First-principles data

At the DFT (PBEsol) level, cubic MnAu (Pm-3m, No. 221) shows a density of states within about 0.4 eV of the Fermi level of 0.593 states/eV per atom and a largest spin moment on one atom of 3.752 μB. In the lab, MnAu (phase not stated) shows an ordered moment of 4.6 μB (for Mn, neutron diffraction).
According to DFT (PBE), TaNbN2 (Cm) (-2% biaxial strain in the (010) plane) has a density of states within about 0.4 eV of the Fermi level of 0.515 states/eV per atom.
At the DFT (r2SCAN) level, IrCu3Al8 (C222) (+2% biaxial strain in the (001) plane) shows a density of states within about 0.4 eV of the Fermi level of 0.380 states/eV per atom and a mean in-plane stress, positive in tension of 3.739 GPa.
At the SCAN level, monoclinic Ti3TaNi2Al6 (P2/m, No. 10) shows a density of states within about 0.4 eV of the Fermi level of 0.538 states/eV per atom.
According to DFT (PBEsol), RhPtCo3Al10 (Pm) (+1.5% biaxial strain in the (001) plane) has a density of states within about 0.4 eV of the Fermi level of 0.429 states/eV per atom, an energy relative to the unstrained cell of 5.068 meV/atom and a mean in-plane stress, positive in tension of 3.394 GPa.
According to DFT (r2SCAN), Al2B4N3P3 (P3m1) (remark: doubtful: the average over energy may be far from the value at the Fermi level itself, and can even change the other way) has a density of states within about 0.4 eV of the Fermi level of 0.276 states/eV per atom.
At the PBEsol+D3(BJ) level, tetragonal Zn3Cu2O4Cl2 (I4/mmm, No. 139) shows a density of states within about 0.4 eV of the Fermi level of 0.165 states/eV per atom.
At the DFT (LDA) level, tetragonal AuMnSb (I-4m2, No. 119) (lattice fixed to that of CuMnSb) shows a density of states within about 0.4 eV of the Fermi level of 0.408 states/eV per atom and a largest spin moment on one atom of 3.521 μB. Experimentally, unstrained AuMnSb (F-43m) has an ordered moment of 4.2 μB (for Mn).
According to DFT (LDA), trigonal YSc2N3 (P-3m1, No. 164) has a density of states within about 0.4 eV of the Fermi level of 0.043 states/eV per atom.
According to DFT (PBEsol), trigonal Hf3V3Al6C10 (P-3m1, No. 164) has a density of states within about 0.4 eV of the Fermi level of 0.238 states/eV per atom.
At the DFT (PBEsol) level, hexagonal ordered Ta0.5Nb0.5C (P-6, No. 174) (under uniaxial strain of +2.25% in the [0001] direction, other dimensions fixed) shows a density of states within about 0.4 eV of the Fermi level of 0.565 states/eV per atom.
At the DFT (r2SCAN) level, RuCoNiAl6 (P-3m1) (+2% biaxial strain in the (0001) plane) shows a density of states within about 0.4 eV of the Fermi level of 0.506 states/eV per atom.
At the DFT (PBEsol) level, rhombohedral Y3Au4 (R-3, No. 148) shows a density of states within about 0.4 eV of the Fermi level of 0.593 states/eV per atom.
At the LAK level, tetragonal Ba3TaTi2O9 (P4/mmm, No. 123) (remark: doubtful) shows a density of states within about 0.4 eV of the Fermi level of 0.201 states/eV per atom.
According to DFT (LDA), orthorhombic TiCoSi (Pnma, No. 62) (under uniaxial strain of +1.5% in the [010] direction) has a density of states within about 0.4 eV of the Fermi level of 0.762 states/eV per atom, an energy relative to the unstrained cell of 2.150 meV/atom and a uniaxial stress, positive in tension of 3.177 GPa.
At the RPBE level, MnFe2CoNi8 (C2/m) (-1% uniaxial strain along [100]) shows a density of states within about 0.4 eV of the Fermi level of 0.822 states/eV per atom, a spin polarisation near the Fermi level of -43.11 % and a largest spin moment on one atom of 3.140 μB.
According to DFT (r2SCAN), monoclinic WV5N6 (C2/m, No. 12) has a density of states within about 0.4 eV of the Fermi level of 0.430 states/eV per atom.
At the DFT (LDA) level, tetragonal Mo (I4/mmm, No. 139) shows a density of states within about 0.4 eV of the Fermi level of 0.913 states/eV per atom.
According to PBE+D3(BJ), trigonal TiMo2NbS8 (P3m1, No. 156) (under biaxial strain of +2% in the (0001) plane) has a density of states within about 0.4 eV of the Fermi level of 0.324 states/eV per atom, an energy relative to the unstrained cell of 10.04 meV/atom and a mean in-plane stress, positive in tension of 4.710 GPa.
At the DFT (PBEsol) level, monoclinic Sn3CGe2 (Cm, No. 8) shows a density of states within about 0.4 eV of the Fermi level of 0.179 states/eV per atom.
According to DFT (r2SCAN), T1-Mo5Si3 has a density of states within about 0.4 eV of the Fermi level of 0.594 states/eV per atom.
According to PBE+D3(BJ), trigonal Ti2SSeTe2 (P3m1, No. 156) (lattice fixed to that of Hf2SSeTe2) (remark: doubtful) has a density of states within about 0.4 eV of the Fermi level of 0.441 states/eV per atom.
According to DFT (r2SCAN), Cu2SnS3 (Cm) (Cm order) has a density of states within about 0.4 eV of the Fermi level of 0.323 states/eV per atom and an energy relative to the Cc order of 71.38 meV/atom.
According to DFT (PBE), VO (I4/mmm) has a density of states within about 0.4 eV of the Fermi level of 0.537 states/eV per atom and a largest spin moment on one atom of 2.011 μB.